hexagonal NbNiCuAl [P-6m2, No. 187] by SevenNet-l3i5 (machine-learned potential) → elastic constant C44 46.36 GPa, Poisson's ratio (Hill average) 0.381, longitudinal speed of sound in a polycrystal 5.709 km/s, transverse speed of sound in a polycrystal 2.501 km/s, elastic Debye temperature 347.2 K
Ba5In [P4/mmm] by MACE-MPA-0 (machine-learned potential) → elastic constant C44 7.76 GPa, Poisson's ratio (Hill average) 0.276, longitudinal speed of sound in a polycrystal 2.342 km/s, transverse speed of sound in a polycrystal 1.303 km/s, elastic Debye temperature 113.8 K
trigonal Nb4Ru3Mo2 [P-3m1, No. 164] by MACE-MPA-0 (machine-learned potential) → elastic constant C44 102.7 GPa, Poisson's ratio (Hill average) 0.350, longitudinal speed of sound in a polycrystal 6.096 km/s, transverse speed of sound in a polycrystal 2.925 km/s, elastic Debye temperature 387.3 K
chalcopyrite CuInSe2 [I-42d] by r2SCAN → elastic constant C44 33.07 GPa, Poisson's ratio (Hill average) 0.332, longitudinal speed of sound in a polycrystal 4.028 km/s, transverse speed of sound in a polycrystal 2.018 km/s, elastic Debye temperature 231.8 K; vs experiment: Poisson's ratio 0.35 (polycrystal, 295 K, from pulse-echo speeds of sound), longitudinal speed of sound 3.77 km/s (diamond-like, literature experiment), transverse speed of sound 2.1 km/s (diamond-like, literature experiment), Debye temperature 222 K
trigonal CaScPt2Ga2 [P-3m1, No. 164] by PET-MAD-S 1.6 (machine-learned potential) → elastic constant C44 24.18 GPa, Poisson's ratio (Hill average) 0.329, longitudinal speed of sound in a polycrystal 3.719 km/s, transverse speed of sound in a polycrystal 1.878 km/s, elastic Debye temperature 233.9 K
TaAsO5 [P4/nmm] by SevenNet-0 (machine-learned potential) → elastic constant C44 46.85 GPa, highest zone-centre vibration of the computed cell 962.9 cm⁻¹, Poisson's ratio (Hill average) 0.296, longitudinal speed of sound in a polycrystal 5.695 km/s, transverse speed of sound in a polycrystal 3.066 km/s, elastic Debye temperature 430.1 K
rhombohedral HfSnS2 [R-3m, No. 166] by PET-OMat-S (machine-learned potential) → elastic constant C44 29.94 GPa, Poisson's ratio (Hill average) 0.214
trigonal Ba3HfZr2O9 [P-3m1, No. 164] by MACE-MPA-0 (machine-learned potential) → elastic constant C44 95.86 GPa, Poisson's ratio (Hill average) 0.256, longitudinal speed of sound in a polycrystal 6.382 km/s, transverse speed of sound in a polycrystal 3.656 km/s, elastic Debye temperature 487.8 K